compound & symmetry & case & expt. & theory & remark & computed band gap [eV] \\
\hline
Cd2P2O7 & C2/m & - & - & GW (G₀W₀@HSE06) & - & 6.11 \\
aluminium nitride (AlN) & - & +1% uniaxial strain along [0001] & unstrained AlN (wurtzite, P63mc): band gap 6.2 eV (298 K) & GLLB-SC & - & 6.56 \\
tetragonal Ge4Ni2TiZr & P4mm, no. 99 & at 10 GPa & - & HSE06 hybrid DFT & - & 0.00 \\
1T-HfSe2 & P-3m1 & -2.4% uniaxial strain along [11-20] & unstrained HfSe2 (P-3m1): band gap 1.1 eV & HSE06+D3(BJ) & - & 0.56 \\
tetragonal NbNiPd & I4mm, no. 107 & - & - & r2SCAN meta-GGA & - & 0.00 \\
cubic NbRh4Sc & F-43m, no. 216 & - & - & PBEsol+SOC & - & 0.00 \\
D022 hafnium trialuminide & I4/mmm, no. 139 & - & - & HSE06 hybrid DFT & - & 0.00 \\
orthorhombic Ge4SiSn & Imm2, no. 44 & - & - & QSGW & doubtful & 0.83 \\
Ag5Se & P-62m & - & - & vdW-DF2 & - & 0.00 \\
tetragonal cesium metaniobate (CsNbO3) & P4mm, no. 99 & - & - & TPSSh & - & 2.52 \\
monoclinic Nb7Ta2 & C2/m, no. 12 & +1% biaxial strain in the (100) plane & - & HSE12s & - & 0.00 \\
ZnHg2Te3 & I-4m2 & - & - & HISS & - & 0.84 \\
monoclinic HfMoS8Sn2 & C2/m, no. 12 & +0.75% biaxial strain in the (010) plane & - & DFT (PBEsol) & - & 0.00 \\
orthorhombic zinc gallium oxide (ZnGa2O4) & Imma, no. 74 & - & - & HSE06 hybrid DFT & - & 3.37 \\
tetragonal Cu2LaLuO2Se2 & P4mm, no. 99 & -2% biaxial strain in the (100) plane & - & DFT (PBEsol) & - & 1.06 \\
tetragonal Be2SSe & I-42d, no. 122 & - & - & RS-DDH & - & 3.94 \\